First-principles data

compound & space group & case & functional & remark & result & lab value \\
\hline
SrPd₅Ge₃ & Cmcm, No. 63 & - & r2SCAN & - & mean atomic volume 18.4 Å³ per atom & - \\
GdW₃C₄ & R3m, No. 160 & - & r2SCAN & the magnetic order is undecided & max. atomic moment 6.91 Bohr magnetons; net magnetization 0.91 T; Fermi-level spin polarization magnitude 9 %; energetic preference for ferromagnetism over the lowest-lying alternative ordering 0.0 meV per magnetic atom & - \\
MgZrNi₄ & F4̄3m, No. 216 & - & r2SCAN & - & mean atomic volume 13.1 Å³ per atom & - \\
RbF2 & I4/mmm & - & PBE0 & - & calculated bandgap 4.77 eV & - \\
BaFeON & Cmce & - & r2SCAN & - & magnetic moment per atom 0.00 Bohr magnetons per atom & - \\
CdSi₄P₄Te & P2₁/m, No. 11 & - & r2SCAN+rVV10 & - & mean atomic volume 24.0 Å³ per atom & - \\
IrF₃ & R3̄c, No. 167 & spin-unpolarized & r2SCAN & - & ΔHf -1.53 eV/atom & Ir2F6 (R-3c): formation enthalpy = -1013 kJ/mol (0 K) \\
Fe₄IrP & P3̄m1, No. 164 & - & r2SCAN & - & crystal density 10.27 g cm⁻³; atomization energy per atom 4.97 eV/atom; density of states at the Fermi energy 0.503 per eV per atom & - \\